DFT results

Q: What does DFT-PBE give for Al4P2AsN (Pmm2) (at 1.5 GPa)?
A: The unit-cell parameter a is 3.700 Å, the b is 7.546 Å, the c is 5.155 Å, the density is 2.986 g/cc, the average nearest-neighbor distance is 2.157 Å and the ⟨dNN⟩ (N site, 4-fold coordination) is 2.006 Å.

Task: estimate the DFT-PBEsol result for oP10-FeB4.
Answer: unit-cell parameter a 4.469 Å, b 5.264 Å, c 2.992 Å, density 4.676 g/cc, average nearest-neighbor distance 1.758 Å and shortest center-to-vertex distance in the B coordination polyhedron 1.700 Å
Experimentally, it has a = 4.579, b = 5.298, c = 2.999 Å (orthorhombic Pnnm, single crystal X-ray diffraction, on the paper's own axes).

Task: estimate the DFT-PBE result for In5Ga3N8 (P-4) (-0.5% biaxial strain in the (001) plane).
Answer: unit-cell parameter a 4.848 Å, c 9.718 Å, density 6.509 g/cc, average nearest-neighbor distance 2.043 Å, shortest center-to-vertex distance in the In coordination polyhedron 2.162 Å and longest In bond length in the first coordination shell 2.185 Å

Q: What does DFT-PBE give for MnGe4Se2Te3 (I4mm) (-1% uniaxial strain along [001])?
A: The unit-cell parameter a is 4.133 Å, the c is 29.14 Å, the density is 5.915 g/cc, the average nearest-neighbor distance is 2.793 Å, the shortest center-to-vertex distance in the Ge coordination polyhedron is 2.649 Å and the longest Ge bond length in the first coordination shell is 3.162 Å.

Q: What does DFT-PBEsol give for potassium manganese sulfide (K2MnS2) (Ibam) (+0.8% uniaxial strain along [100])?
A: The unit-cell parameter a is 6.841 Å, the b is 12.47 Å, the c is 6.161 Å, the density is 2.493 g/cc, the average nearest-neighbor distance is 2.697 Å and the shortest center-to-vertex distance in the S coordination polyhedron is 2.406 Å.
Experiment gives K2MnS2 (Ibam) a = 6.932, b = 12.636, c = 6.179 Å (diffraction, on the paper's own axes).

Task: estimate the DFT-r2SCAN result for potassium palladium chloride (K2PdCl4) (P4/mmm) (+0.75% biaxial strain in the (001) plane).
Answer: unit-cell parameter a 7.115 Å, c 4.061 Å, density 2.637 g/cc, average nearest-neighbor distance 2.582 Å, shortest center-to-vertex distance in the Pd coordination polyhedron 2.319 Å and longest Pd bond length in the first coordination shell 2.319 Å
When unstrained K2PdCl4 (P4/mmm) is measured, the density is 2.67 g/cm³ (298 K). When unstrained K2PdCl4 (tetragonal, P4/mmm) is measured, a = 7.04, c = 4.1 Å.

Task: estimate the DFT-PBEsol result for potassium sodium magnesium fluoride (KNaMgF4) (I4mm) (-2.4% biaxial strain in the (001) plane).
Answer: unit-cell parameter a 3.828 Å, c 12.70 Å, density 2.897 g/cc, average nearest-neighbor distance 2.097 Å, shortest center-to-vertex distance in the K coordination polyhedron 2.450 Å and out-of-plane strain normal to (001) 1.539 %

Q: What does DFT-PBEsol give for lithium cobalt manganese nitride (Li6CoMnN4) (I222) (remark: doubtful)?
A: The unit-cell parameter a is 4.631 Å, the b is 4.752 Å, the c is 9.387 Å, the density is 3.401 g/cc, the average nearest-neighbor distance is 1.959 Å and the shortest center-to-vertex distance in the Li coordination polyhedron is 2.013 Å.

Q: What does DFT-PBEsol give for Sb2S (Cmce) (at 6 GPa)?
A: The unit-cell parameter a is 3.661 Å, the b is 13.43 Å, the c is 10.84 Å, the density is 6.866 g/cc and the average nearest-neighbor distance is 2.650 Å.

Task: estimate the PBE+U result for potassium vanadium tungsten oxide (K2VW5O18) (Cmmm).
Answer: unit-cell parameter a 7.491 Å, b 12.91 Å and c 7.730 Å

Task: estimate the DFT-PBEsol result for ZrNb3C4 (R-3m).
Answer: unit-cell parameter a 3.179 Å, c 31.20 Å, density 7.625 g/cc, average nearest-neighbor distance 2.240 Å, shortest center-to-vertex distance in the Nb coordination polyhedron 2.231 Å and longest Nb bond length in the first coordination shell 2.234 Å

Task: estimate the DFT-PBE result for scandium gallium oxide (ScGaO3) (R32) (+1% biaxial strain in the (0001) plane).
Answer: unit-cell parameter a 5.263 Å, c 13.99 Å, density 4.829 g/cc, average nearest-neighbor distance 2.027 Å, shortest center-to-vertex distance in the Sc coordination polyhedron 2.054 Å and longest Sc bond length in the first coordination shell 2.233 Å

Task: estimate the DFT-r2SCAN result for Cd2HgSeTe2 (P3m1) (-0.75% biaxial strain in the (0001) plane).
Answer: unit-cell parameter a 4.527 Å, c 11.19 Å, density 6.353 g/cc, average nearest-neighbor distance 2.743 Å, shortest center-to-vertex distance in the Te coordination polyhedron 2.810 Å and longest Te bond length in the first coordination shell 2.845 Å

Task: estimate the DFT-PBEsol result for tungsten titanium silicide (WTi3Si4) (Pm) (-1% uniaxial strain along [100]).
Answer: unit-cell parameter a 4.873 Å, b 3.667 Å, c 6.356 Å, density 6.429 g/cc, average nearest-neighbor distance 2.447 Å and shortest center-to-vertex distance in the Si coordination polyhedron 2.383 Å

Task: estimate the DFT-PBEsol result for lithium vanadium fluoride (LiVF3) (R-3) (-0.5% biaxial strain in the (0001) plane).
Answer: unit-cell parameter a 4.804 Å, c 15.13 Å, density 3.784 g/cc, average nearest-neighbor distance 1.931 Å, shortest center-to-vertex distance in the Li coordination polyhedron 1.899 Å and longest Li bond length in the first coordination shell 2.115 Å

Q: What does DFT-PBEsol give for tetragonal LiInO2 (-2% uniaxial strain along [001])?
A: The unit-cell parameter a is 4.353 Å, the c is 9.099 Å, the density is 5.923 g/cc, the average nearest-neighbor distance is 2.167 Å, the shortest center-to-vertex distance in the O coordination polyhedron is 2.164 Å and the longest O bond length in the first coordination shell is 2.179 Å.
Measurements on unstrained LiInO2 (I41/amd) find a = 4.312, c = 9.342 Å (single crystal, diffraction).

Q: What does DFT-PBE give for a two-dimensional (2D) nanosheet of platinum oxide (PtO2)?
A: The unit-cell parameter a is 3.152 Å, the average nearest-neighbor distance is 2.051 Å and the thickness between the outermost atoms is 1.891 Å.

Task: estimate the DFT-PBEsol result for Cu6Zn (R-3m) (+1.5% biaxial strain in the (0001) plane).
Answer: unit-cell parameter a 2.591 Å, c 42.90 Å, density 8.921 g/cc, average nearest-neighbor distance 2.522 Å, shortest center-to-vertex distance in the Zn coordination polyhedron 2.580 Å and longest Zn bond length in the first coordination shell 2.591 Å

Q: What does DFT-PBEsol give for In3GaPAs3 (Pm) (-2.4% biaxial strain in the (100) plane)?
A: The unit-cell parameter a is 6.083 Å, the b is 4.089 Å, the c is 16.37 Å, the density is 5.463 g/cc, the average nearest-neighbor distance is 2.497 Å and the shortest center-to-vertex distance in the In coordination polyhedron is 2.512 Å.

Task: estimate the DFT-PBEsol result for InFeNP (Pmm2) (-3% biaxial strain in the (001) plane).
Answer: unit-cell parameter a 3.293 Å, b 3.463 Å, c 5.183 Å, density 6.057 g/cc, average nearest-neighbor distance 1.981 Å and out-of-plane strain normal to (001) 3.879 %

Task: estimate the DFT-PBE result for GaAlNP (R3m).
Answer: unit-cell parameter a 3.549 Å, c 17.54 Å, density 3.689 g/cc, average nearest-neighbor distance 2.050 Å, shortest center-to-vertex distance in the Ga coordination polyhedron 2.133 Å and longest Ga bond length in the first coordination shell 2.355 Å

Task: estimate the DFT-r2SCAN result for Ta2NbVO10 (Pm) (-2.4% biaxial strain in the (001) plane).
Answer: unit-cell parameter a 3.828 Å, b 3.689 Å, c 12.97 Å, density 6.037 g/cc, average nearest-neighbor distance 1.840 Å and shortest center-to-vertex distance in the V coordination polyhedron 1.608 Å

Q: What does DFT-PBE give for lanthanum cadmium sulfide (La2CdS4) (I-42d)?
A: The unit-cell parameter a is 8.625 Å, the c is 9.010 Å, the density is 5.138 g/cc and the average nearest-neighbor distance is 2.752 Å.
In the lab, La2CdS4 (Th3P4 type, I-43d) shows a density of 5.19 g/cm³ (X-ray density).

Q: What does DFT-PBE give for CsCrP2Se7 (C2) (+0.5% uniaxial strain along [100])?
A: The unit-cell parameter a is 9.274 Å, the b is 10.28 Å, the c is 7.437 Å, the density is 3.787 g/cc, the average nearest-neighbor distance is 2.396 Å and the shortest center-to-vertex distance in the Cr coordination polyhedron is 2.540 Å.

Task: estimate the PBE+D3(BJ) result for demicheleite-(Cl) (BiSCl) (Pnma) (+1% uniaxial strain along [010]).
Answer: unit-cell parameter a 7.767 Å, b 4.028 Å, c 9.683 Å, density 6.064 g/cc, average nearest-neighbor distance 2.727 Å and shortest center-to-vertex distance in the S coordination polyhedron 2.631 Å
In the lab, BiSCl (Pnma) shows a = 7.7, b = 4, c = 9.87 Å (diffraction, on the paper's own axes). In the lab, unstrained BiSCl (Pnma) shows a density of 6.04 g/cm³ (298 K, X-ray).

Task: estimate the DFT (LDA) result for Rh2NiCu intermetallic (Cm).
Answer: unit-cell parameter a 9.397 Å, b 2.626 Å, c 4.379 Å, density 11.32 g/cc, average nearest-neighbor distance 2.524 Å and conventional unit cell angle β 117.1 deg

Task: estimate the DFT-PBE result for lithium iron niobium oxide (Li3Fe3NbO8) (R-3m).
Answer: unit-cell parameter a 6.030 Å, c 14.91 Å, density 4.342 g/cc, average nearest-neighbor distance 2.056 Å, shortest center-to-vertex distance in the Nb coordination polyhedron 1.995 Å and longest Nb bond length in the first coordination shell 1.995 Å

Q: What does DFT-PBE give for tantalum tungsten silicide (TaW3Si8) (C2/m) (+1% uniaxial strain along [100])?
A: The unit-cell parameter a is 8.676 Å, the b is 3.233 Å, the c is 12.59 Å, the density is 9.423 g/cc, the average nearest-neighbor distance is 2.637 Å and the shortest center-to-vertex distance in the W coordination polyhedron is 2.621 Å.

Q: What does DFT-PBE give for SiGe11 (P3m1) (-1.5% uniaxial strain along [11-20])?
A: The unit-cell parameter a is 4.035 Å, the c is 20.03 Å, the density is 4.909 g/cc, the average nearest-neighbor distance is 2.462 Å, the shortest center-to-vertex distance in the Si coordination polyhedron is 2.440 Å and the longest Si bond length in the first coordination shell is 2.460 Å.

Task: estimate the DFT-PBEsol result for CuInSSe (Pmm2) (-2.25% uniaxial strain along [100]).
Answer: unit-cell parameter a 3.902 Å, b 4.006 Å, c 5.691 Å, density 5.401 g/cc, average nearest-neighbor distance 2.365 Å and shortest center-to-vertex distance in the Se coordination polyhedron 2.410 Å

Task: estimate the DFT-PBE result for HfZr2CN2 (P3m1) (at 8 GPa).
Answer: unit-cell parameter a 3.234 Å, c 7.901 Å, density 9.302 g/cc, average nearest-neighbor distance 2.271 Å, shortest center-to-vertex distance in the N coordination polyhedron 2.262 Å and longest N bond length in the first coordination shell 2.313 Å

Task: estimate the DFT-r2SCAN result for Ag3AsSe3 (R3c) (at 4.5 GPa).
Answer: unit-cell parameter a 11.16 Å, c 8.279 Å, density 7.088 g/cc, average nearest-neighbor distance 2.473 Å, shortest center-to-vertex distance in the Ag coordination polyhedron 2.541 Å and longest Ag bond length in the first coordination shell 2.803 Å
When Ag3AsSe3 (R3c) at ambient pressure is measured, a = 11.299, c = 8.759 Å (diffraction).